{"compound": "molybdenum silicide Mo3Si", "space_group": "Pm-3n, cubic", "method": "PBEsol on r2SCAN geometries", "formation energy per atom [eV atom⁻¹]": -0.37, "lab value": "formation enthalpy -125.2 kJ/mol, or -0.3244 eV/atom (298 K, combustion calorimetry)"}
{"compound": "NiSi2", "space_group": "Fm-3m", "method": "RPBE on r2SCAN geometries", "formation energy per atom [eV atom⁻¹]": -0.31, "lab value": "formation enthalpy -94.2 kJ/mol (298 K)"}